- rhombohedral Cl6RbSn2Tl (#146): r²SCAN (remark: doubtful: it relaxed to a cell whose proportions differ from the given one's by over 8%) elastic Debye temperature θD 75.72 K
- hexagonal MoS2Te2Ti (#187): r2SCAN+rVV10+SOC magnetic moment per atom 0.01 μB per atom
- tetragonal P4SnTl2Zn (#121): r²SCAN formation energy per atom -0.05 eV per atom
- cubic Ir3V (#221): CHGNet 0.3.0 (machine-learned potential) cell volume per atom 14.1 Å³/atom [experiment: volume = 13.83 Å³/atom (diffraction)]
- C15 NbCr2 (Fd-3m), +1.6% uniaxial strain along [001]: r²SCAN softest optical mode frequency at q = 0 (negative if unstable) 191.2 cm⁻¹
- tetragonal Pb3Si5 (#121), keeping the Sn3Si5 lattice: HSE06 computed band gap Eg 0.58 eV
- zinc-blende beryllium selenide: PET-OMat-S+D3(BJ) (machine-learned potential) orientation-averaged phonon thermal conductivity at room temperature 127.0 W m-1 K-1, mean κ_lat of the monoisotopic crystal at room temperature 325.4 W m-1 K-1
- trigonal BrCs3F2 (#164), (10-10)-plane biaxial strain: -4.5%: r²SCAN (remark: without LO-TO splitting) highest phonon wavenumber at q = 0 (without LO–TO splitting) 207 cm⁻¹
- orthorhombic AsGa4PSb2 (#38): r²SCAN harmonic average of the effective mass of holes over crystal directions 0.086 m0
- BeCd2ZnS4 (R3m), +2.4% uniaxial strain along [11-20]: HSE06 computed lowest direct bandgap 2.579 eV
- ScSbS2F2 (Pmn21): SevenNet-l3i5+D3(BJ) (machine-learned potential) Hill shear modulus 13.17 GPa, Hill Young's modulus EH 34.23 GPa, Poisson's ratio νH in the Hill approximation 0.299, polycrystalline longitudinal sound velocity 3.514 km s⁻¹, speed of sound (shear waves, polycrystal) 1.882 km s⁻¹, elastic Debye temperature θD 230.5 K
- tetragonal Al4SrY (#119): optB88-vdW density of states within about 0.2 eV of the Fermi energy 0.686 states/eV per atom
- tetragonal Se2Ti3 (#139): r2SCAN+rVV10 computed band gap Eg 0.00 eV
- rock-salt TaC (Fm-3m), +2.25% shear strain between [001] and [110]: r²SCAN (remark: doubtful) EPC constant λ 0.982, electron MFP at room temperature 3.614 nm [experiment: unstrained TaC (Fm-3m): electron–phonon coupling constant = 0.62]
- ClF (P21/c), at 1.5 GPa: r2SCAN+D3(BJ) (remark: without LO-TO splitting) highest phonon wavenumber at q = 0 (without LO–TO splitting) 688 cm⁻¹
- monoclinic AlGe2O7Sc (#5): r2SCAN+D3(BJ) (remark: doubtful: it includes the strain energy of another functional's geometry) formation energy per atom -2.63 eV per atom
- orthorhombic ordered Sr0.25Ca0.75Te (#65): r2SCAN+D3(BJ)-ATM mean high-frequency relative permittivity 5.795, directionally averaged long-wavelength refractive index 2.407
- monoclinic Ca2S2Se2Si (#9): LDA conduction-band effective mass 0.63 m0
- orthorhombic Na3S2Se2V (#35): PBEsol mean high-frequency relative permittivity 2.532, directionally averaged long-wavelength refractive index 1.591
- rhombohedral Mo3N4Zr3 (#155): HSE06 computed band gap Eg 0.00 eV
- monoclinic Cu2Ga2S3Se (#5): PET-OMAD-S (machine-learned potential) Hill shear modulus 32.28 GPa, Hill Young's modulus EH 85.20 GPa, maximum zone-centre vibrational frequency of the computational cell 341.0 cm⁻¹, enthalpy of mixing ΔH_mix from the I-42d end members CuGaSe2 and CuGaS2 3.946 meV/atom, Poisson's ratio νH in the Hill approximation 0.320, polycrystalline longitudinal sound velocity 5.025 km s⁻¹
- rhombohedral lanthanum ferrite: r2SCAN+rVV10 cell volume per atom 12.1 Å³/atom [experiment: LaFeO3 (Pnma): volume = 12.10 Å³/atom (50 K, diffraction)]
- monoclinic C3CaCd2N6 (#12): LDA cell volume per atom 12.8 Å³/atom
- tetragonal cadmium gallium selenide (#111), keeping the ZnGa2Se4 lattice: PBEsol softest optical mode frequency at q = 0 (negative if unstable) 54.87 cm⁻¹